Compound	Space group	Case	experimental value	Method	Remark	Result
intermetallic TiWAgCu	P4mm	-	-	DFT-PBEsol	-	average volume per atom 15 A^3/atom
gallium phosphide	R-3m	-	GaP (F-43m): formation enthalpy -103.8 kJ/mol (from red phosphorus)	DFT (LDA)	-	formation energy from the elements -0.3 eV/atom
intermetallic CaCu5	P6/mmm	(11-20) in-plane biaxial strain of +1%	-	DFT-PBE	-	DOS near E_F (about ±0.2 eV) 0.420 states/eV per atom
zinc oxide	F-43m	-	ZnO (P63mc): volume 11.90 Å³/atom (293 K, diffraction)	DFT-PBEsol	-	average volume per atom 12 A^3/atom
ZrW3Si4	Cmc21	-	-	DFT-PBEsol	-	formation energy from the elements -0.2 eV/atom
zinc-blende TiC	F-43m	-	TiC (Fm-3m): shear modulus 188 GPa (isotropic average); TiC (cubic, Fm-3m): Young's modulus 460 GPa (ceramic, approximate)	DFT-PBE	-	G_VRH 38.67 GPa; E_Hill 107.6 GPa; elastic constant C11 192.5 GPa; elastic constant C12 151.9 GPa; elastic constant C44 59.51 GPa
BaSrTi2O6	Amm2	at 6 GPa	Ba0.5Sr0.5TiO3 (alloy, Pm-3m): optical gap 3.96 eV (film)	DFT (r2SCAN)	-	theoretical bandgap 2.3 eV
intermetallic PdIn	Pm-3m	-	band gap 0 eV (B2, a metal, no gap)	revPBE	-	theoretical bandgap 0.0 eV
intermetallic Fe2CoPt3Ni2	Pmm2	(001) in-plane biaxial strain of +1.5%	-	MACE-MPA-0 (machine-learned potential)	-	E(ε) − E(0) 5.171 meV/atom; mean in-plane stress (negative in compression) 4.083 GPa
Fe6GaSb	P-6m2	spins ferromagnetic	-	DFT-PBE	-	formation energy from the elements 0.0 eV/atom
nickel antimonide	Fm-3m	-	-	DFT (r2SCAN)	doubtful: it includes the strain energy of another functional's geometry	total-energy difference E − E_P63/mmc 304.6 meV/atom
ordered W0.5Mo0.5O3	Imma	biaxially strained by +3% in the (001) plane, cell otherwise fixed	-	DFT-PBEsol	doubtful: the gap is so narrow that the bands may be crossed or inverted	theoretical direct band gap 0.116 eV
tantalum tungsten molybdenum selenide TaW2MoSe8	P-6m2	-	-	rSCAN	-	DOS near E_F (about ±0.4 eV) 0.190 states/eV per atom
rutile titanium dioxide	P42/mnm	(001) in-plane biaxial strain of +1.5%	-	SevenNet-l3i5 (machine-learned potential)	-	E(ε) − E(0) 4.651 meV/atom; mean in-plane stress (negative in compression) 4.545 GPa
ordered AlAs0.5Sb0.5	F-43m	(001) in-plane biaxial strain of -1.5%	-	MACE-MPA-0 (machine-learned potential)	-	average volume per atom 26 A^3/atom
strontium hafnium titanium oxide Sr2HfTiO6	Pmm2	(010) in-plane biaxial strain of -1.5%	-	DFT-PBEsol	doubtful	electron effective mass 1.11 m₀